DFT results

Ga2AlP2As [P-3m1] by HSE → volume per atom 17 Å3/atom
HfSiC2 [P6_3mc] by TPSS → volume per atom 13 Å3/atom
MgYAu2 [Fm-3m] by HISS → volume per atom 21 Å3/atom
Ruddlesden–Popper caesium tetrachlorocadmate [I4/mmm] by BEEF-vdW → volume per atom 36 Å3/atom; vs expt.: volume = 33.36 Å³/atom (diffraction)
CTiV [P3m1], (3+3) SL by r²SCAN → volume per atom 12 Å3/atom
manganese copper nitride [P-4m2] by MACE-MPA-0 (machine-learned potential) (remark: doubtful) → volume per atom 11 Å3/atom
β-gallium sesquiselenide [Cc] by GGA-PBEsol → volume per atom 24 Å3/atom; vs expt.: volume = 24.56 Å³/atom (diffraction)
ZrHf2CN2 [Imm2] by r²SCAN → volume per atom 12 Å3/atom
Cd3Zn4Se7 [R3m] by Stillinger-Weber (force field) → volume per atom 25 Å3/atom
Ga4Al4TeSe7 [P3m1], -2% uniaxial strain along [11-20] by HSE06+D3(BJ) → volume per atom 24 Å3/atom
Zr2CN [P4mm] by vdW-DF2 → volume per atom 13 Å3/atom
SrPb2Se3 [P-3m1] by AM05 → volume per atom 30 Å3/atom
NbAuAl2 [P4/mmm] by r²SCAN → volume per atom 16 Å3/atom
CsRbSe [P4/nmm] by MS-B86bl → volume per atom 47 Å3/atom
2H-stannic sulfide [P-3m1] by BEEF-vdW → volume per atom 26 Å3/atom
Mg3N2 [P63/mmc] by r²SCAN → volume per atom 12 Å3/atom